First-principles data

According to PBEsol, tetragonal Cr2B has a mean atomic volume of 9.1 A^3/atom. In the lab, Cr2B (I4/mcm) shows a volume of 9.67 Å³/atom (diffraction).

According to r2SCAN, GaIn4Sb5 (space group Imm2) has a mean atomic volume of 33.9 A^3/atom.

At the HSE03 level, Zn2AgCu2Ca (space group P-3m1) shows a mean atomic volume of 18.0 A^3/atom.

At the PBEsol+D3(BJ) level, BaSrAl4S4Se4 (space group C222) shows a mean atomic volume of 24.6 A^3/atom.

According to MACE-MPA-0 (machine-learned potential), PtRhSi (space group F-43m) has a mean atomic volume of 15.1 A^3/atom.

According to r²SCAN+D3(BJ)-ATM, Zn2Ag3Ca (space group Cmmm) has a mean atomic volume of 18.8 A^3/atom.

At the PBEsol level, AuNiRh4 (space group P4/mmm) shows a mean atomic volume of 13.6 A^3/atom.

At the PET-OMAD-S (machine-learned potential) level, ZnCd2BeTe4 (space group R3m) shows a mean atomic volume of 29.5 A^3/atom.

According to TM, half-Heusler PtMgSb has a mean atomic volume of 20.4 A^3/atom.

According to r2SCAN, BiLi2RbBr6 (space group R-3) has a mean atomic volume of 35.3 A^3/atom.

At the PBEsol level, CaLaNi2Si4 (space group Amm2) (+3% biaxial strain in the (100) plane) shows a mean atomic volume of 17.7 A^3/atom.

According to SCAN+rVV10, AlGa2B2Sb5 (space group R3m) has a mean atomic volume of 24.3 A^3/atom.